DFT results

orthorhombic CdHfMgZn in Pmmm, #47 by PET-OMat-S (machine-learned potential) → mean atomic volume 20 A^3/atom
tetragonal Cl4Cs2I2Pd in I4/mmm, #139 by DFT-PBEsol → theoretical minimum direct energy gap 0.799 eV
VIr3In2 in P4/mmm, (110) surface, 4.1 Å film by DFT (LDA) (remark: doubtful: it includes the strain energy of another functional's geometry) → γ_surf 2.2 J m⁻²
tetragonal SSn in P4/nmm, #129 by DFT-PBEsol → mean atomic volume 24 A^3/atom [observed: SSn (Pnma): volume = 24.31 Å³/atom (diffraction)]
SrPtGa in P-6m2, (11-20) surface, 4.3 Å film by DFT-PBEsol → theoretical band gap 0.0 eV
monoclinic CMn2ScSi2Y in Cm, #8 by DFT-PBEsol → density of electronic states g(E) within roughly 0.4 eV on either side of the Fermi level 0.658 states/eV per atom, spin polarisation near the Fermi level -0.63 %, largest atomic spin magnetic moment 0.728 μ_B
(010) orthorhombic Pd5V surface in Cmmm, #65, 17.1 Å thick film by DFT (r2SCAN) → vacuum work function 4.8 eV
gamma-TiAl in P4/mmm, Cu substituting for Ti, 1 in 16 by DFT (r2SCAN) → energy of substitution 0.9 eV